Computed values

KAgSe [No. 129] was studied in LDA, where its mean atomic volume equals 23.7 Å³ per atom. Measurements on it find a volume of 25.84 Å³/atom (diffraction).

Within GGA-PBEsol, AlGaV₂O₈ [No. 12] is found to have a harmonic average of the effective mass of holes over crystal directions of 1.815 m0, a VRH shear modulus G of 64.16 GPa, a Hill-averaged Young's modulus of 160.8 GPa, a highest Γ-point phonon frequency of the simulation cell of 962.6 1/cm, a GaVO₄–AlVO₄ mixing energy (Cmcm endmembers as reference) of -0.593 meV per atom and a ν (Hill average) of 0.253.

Within PET-MAD-S 1.6 (machine-learned potential), RbTlI₂ [No. 160] is found to have a B_0 of 12 GPa.

Rh₂In₂Sn [No. 164] was studied in GGA-PBEsol, where its ΔE_f equals -0.43 eV atom⁻¹.

Within MACE-MPA-0 (machine-learned potential), LaYNi2 [Pm] is found to have a highest Γ-point phonon frequency of the simulation cell of 154.9 1/cm and a LaNi–YNi mixing energy (Cmcm endmembers as reference) of 10.75 meV per atom.

hexagonal lanthanum oxide [No. 164] (under uniaxial strain of +1.5% in the [11̄00] direction) was studied in r²SCAN, where its static k value equals 26.5. As measured, unstrained La2O3 (hexagonal, P-3m1) has a static permittivity of 30.

TiCoSi [P-62m] (+2.4% uniaxial strain along [11-20]) was studied in HISS (remark: without LO-TO splitting), where its highest-frequency Γ mode without LO–TO splitting equals 474 1/cm.

Within rMS-RPBEl, Zr₂InAlC [No. 123] is found to have a DOS near E_F (about ±0.2 eV) of 0.631 states/eV per atom.

Within PET-MAD-S 1.6 (machine-learned potential), chalcopyrite copper aluminum disulfide is found to have a κ_l,avg (300 K) of 5.274 W/m-K, a lattice thermal conductivity perpendicular to the c axis at room temperature of 5.320 W/m-K, a lattice thermal conductivity κ_L along c at room temperature of 5.182 W/m-K and a direction-averaged lattice contribution to the thermal conductivity at room temperature with every element isotopically pure of 5.293 W/m-K.

Ga₆Se₅S [No. 156] (at a pressure of 1.5 GPa) was studied in rVV10, where its theoretical smallest valence-to-conduction band gap at the same k-point equals 0.387 eV.

ZrAuZn₄ [No. 191] (+1.6% (112̄0) biaxial strain, out-of-plane dimension fixed) was studied in HSE, where its theoretical VBM–CBM gap equals 0.00 eV.

Co₈SnGe [No. 12] was studied in MACE-MPA-0 (machine-learned potential), where its lowest zone-center optical phonon frequency (negative if imaginary) equals 77.95 1/cm.

β-molybdenum digermanide [No. 139] (strained +1.5% in shear between [001] and [100]) was studied in r²SCAN, where its DOS near E_F (about ±0.2 eV) equals 0.157 states/eV per atom, its avg. Fermi velocity v_F equals 4.240 10⁵ m/s, its E(ε) − E(0) equals 1.740 meV per atom and its τ_shear equals 2.434 GPa.

Within rVV10, Mg₃PtAl₃Si₂ [No. 189] is found to have a mean atomic volume of 17.6 Å³ per atom.

Within BLYP, MoIr3 [Pm-3m] is found to have a mean atomic volume of 15.4 Å³ per atom. Measurements on MoIr3 (P63/mmc) find a volume of 14.29 Å³/atom (diffraction).

TaNO [No. 109] (biaxial ε_∥ = -1.5%, (001) plane) was studied in r²SCAN, where its static k value equals 28.1.

D022-MgAl3 [I4/mmm] was studied in r²SCAN, where its mean atomic volume equals 17.3 Å³ per atom.

Within PBEsol+DMFT, LaFeSi₃ [No. 107] is found to have a theoretical VBM–CBM gap of 0.00 eV.

Within r²SCAN, In₃AlAsP₃ [No. 25] is found to have an a-axis lattice constant of 4.137 angstrom, a b of 8.248 angstrom, a unit-cell parameter c of 5.851 angstrom, a mass per unit volume of 4.486 g/cc and a mean NN distance of 2.472 angstrom.

GeSiO₄ [No. 65] (biaxial ε_∥ = -1%, (001) plane) was studied in r²SCANh, where its theoretical smallest valence-to-conduction band gap at the same k-point equals 5.146 eV.

HfPd₂ [No. 69] was studied in WC, where its mean atomic volume equals 16.5 Å³ per atom.

Within r²SCAN+rVV10, L21 Ru₂MnGa (remark: not the ground state) is found to have a mean atomic volume of 13.2 Å³ per atom.

Within GGA-PBEsol, ScAgSe₂ [No. 10] (remark: without LO-TO splitting) is found to have a highest-frequency Γ mode without LO–TO splitting of 266 1/cm.

Within r²SCAN+SOC, Pt₅Se₆Te₄ [No. 156] (under uniaxial strain of +0.75% in the [112̄0] direction) is found to have a DOS near E_F (about ±0.4 eV) of 0.316 states/eV per atom.

titanite-type CaGe₂O₅ [No. 15] was studied in r²SCAN, where its static k value equals 11.3. As measured, CaGe2O5 (phase not stated) has a static permittivity of 10.9 (ceramic, at 10 GHz).

GaTe [R3m] (on the lattice of GaSe) was studied in HSE06+D3(BJ), where its theoretical smallest valence-to-conduction band gap at the same k-point equals 2.870 eV. When GaTe (P63/mmc) is measured, the smallest direct gap is 1.45 eV (film, optical transmission).

Within GGA-PBEsol, zirconium nitride (ZrN) [No. 189] (remark: without LO-TO splitting) is found to have a highest-frequency Γ mode without LO–TO splitting of 676 1/cm.

Hg₅S₂Se₂Te [No. 119] was studied in GGA-PBEsol, where its theoretical VBM–CBM gap equals 0.00 eV.

Cd₄S₃Se [No. 139] (ε = +2% along [100], all other strain components zero) was studied in HISS, where its theoretical smallest valence-to-conduction band gap at the same k-point equals 2.074 eV, its E(ε) − E(0) equals 3.200 meV per atom and its σ (uniaxial, tension positive) equals 2.370 GPa.

Within M06-SX, CsRbLi₂Se₂ [No. 99] is found to have a theoretical VBM–CBM gap of 3.35 eV.

Within r²SCAN, PbHfO3 [R3c] is found to have a ΔE_f of -2.76 eV atom⁻¹.

Within r²SCAN, GeSi₅ [No. 156] is found to have a mean atomic volume of 20.5 Å³ per atom.